Calculated properties

| compound | symmetry | case | expt. | functional | remark | result |
|---|---|---|---|---|---|---|
| NbTi3O8 | C2/m | +2.4% biaxial strain in the (001) plane | - | DFT-r2SCAN | - | calculated band gap E_g 0.0 eV |
| hexagonal YPt5 | P6/mmm | - | - | RPBE | - | average DOS within approximately ±0.2 eV of the Fermi level 0.719 states/eV per atom |
| rhombohedral BiTlSe2 | R-3m | - | - | DFT-PBEsol | - | calculated band gap E_g 0.0 eV |
| Ba2ZrSnO6 | Fm-3m | at 2 GPa | - | DFT-PBEsol | - | volume per atom 14 Å³/atom |
| tetragonal In4P2AsSb | P-4m2 | (001) in-plane biaxial strain of +1.5% | - | DFT-r2SCAN | - | calculated band gap E_g 0.2 eV |
| orthorhombic Au2Cu2In3Sn | Pmm2 | (001) in-plane biaxial strain of +1% | - | DFT-PBE | - | longest Cu bond length in the first coordination shell 2.914 Å; strain along the (001) plane normal -0.946 % |
| rhombohedral Ge2Bi2STe4 | R3m | - | - | rev-vdW-DF2 | - | E_form -0.2 eV/atom |
| triclinic TaNbV2O8 | P-1 | FM | - | DFT-r2SCAN | doubtful: so small a gap may close between the k-points | calculated band gap E_g 0.1 eV |
| monoclinic FeTi2S2Se2 | C2/m | - | - | revPBE | - | DOS at E_F 0.522 states/eV per atom |
| rhombohedral BaPbF2I2 | R-3m | - | - | SevenNet-0 (machine-learned potential) | - | E_form -2.0 eV/atom |
| AlTaO4 | C2/m | -2% biaxial strain in the (001) plane | unstrained AlTaO4 (C2/m): volume = 11.73 Å³/atom (diffraction) | SevenNet-0 (machine-learned potential) | - | volume per atom 12 Å³/atom |
| cubic Mg4VN4 | P-43m | collinear AFM, moments changing sign from one (001) plane to the next | - | DFT-PBEsol | - | net magnetic moment μ 0.0 Bohr magnetons per atom |